Calculated properties

Na2SO3 [P-3] by r2SCAN+rVV10 → atomic volume 13 Å³/atom; vs experiment: volume = 13.10 Å³/atom (diffraction)
RbPb2Br5 [I4/mcm], structure from r2SCAN with the rVV10 vdW correction by G₀W₀@r2SCAN → calculated band gap 4.7 eV; vs experiment: optical gap = 3.36 eV (tetragonal (NH4)Pb2Br5 type, powder, 300 K, diffuse reflectance UV-Vis)
orthoferrite YbFeO3 [Pnma] by hybrid DFT (HSE06) → μ_spin(Yb) 0.99 Bohr magnetons, μ_spin(Fe) 3.98 Bohr magnetons
YAl2 [Fd-3m] by revPBE+D3 → incompressibility 88 GPa; vs experiment: bulk modulus = 80 GPa
CaMg2Bi2 [P-3m1] by r2SCAN0 → calculated band gap 2.0 eV
L12 Zr3Al by PBE0 → total magnetic moment per atom 0.0 μB per atom
LuCo3 [R-3m] by vdW-DF2 → total magnetic moment per atom 0.9 μB per atom
zinc-blende BeS [F-43m] by hybrid DFT (HSE06) → atomic volume 14 Å³/atom